Calculated properties

zinc metavanadate [Amm2], +1% (001) biaxial strain by DFT (PBEsol) => low-frequency dielectric constant 16.8 [lab value: unstrained ZnV2O6 (C2/m): static permittivity = 14.6 (polycrystal, microwave dielectric measurement)]
GaAlBAs3 [C2221] by DFT (PBEsol) (remark: doubtful) => low-frequency dielectric constant 13.8
Rb2CaCl2I2 [I4/mmm], -1% (001) biaxial strain by r2SCAN meta-GGA => low-frequency dielectric constant 6.8
Cs4AuCuAs2 [C2/m], -0.75% strain applied along the [100] axis by DFT (PBEsol) (remark: doubtful) => low-frequency dielectric constant 14.1
La2C2N4IBr [Pm] by r2SCAN meta-GGA => low-frequency dielectric constant 15.3
Rb3InP2 [Ibam] by r2SCAN meta-GGA (remark: doubtful) => low-frequency dielectric constant 11.7
Rb2Ag2HfS4 [C222] by DFT (PBEsol) => low-frequency dielectric constant 10.0
MgHgZn2S4 [R3m] by DFT (PBEsol) (remark: doubtful) => low-frequency dielectric constant 10.8
InAlTe3 [Cc] by DFT (PBEsol) (remark: doubtful) => low-frequency dielectric constant 14.5
RbKCl2 [Fm-3m] by DFT (PBEsol) => low-frequency dielectric constant 8.5
K2Li2SeTe [P4mm], +1.2% strain applied along the [110] axis by r2SCAN meta-GGA => low-frequency dielectric constant 8.4
chalcopyrite silver aluminum selenide by DFT (PBEsol) (remark: doubtful) => low-frequency dielectric constant 9.5
zincblende magnesium selenide [F-43m], (001)-plane biaxial strain: +3%, cell clamped out of plane by r2SCAN+D3(BJ) => low-frequency dielectric constant 7.0
CaCdSn2O6 [Imm2], lattice parameters set to CaMgSn2O6 values by r2SCAN meta-GGA => low-frequency dielectric constant 26.2
Sr2SiGeN4 [I-4] by r2SCAN+D3(BJ) => low-frequency dielectric constant 13.7
KCuSe [Cmcm], on the lattice of KCuS by r2SCAN meta-GGA => low-frequency dielectric constant 6.0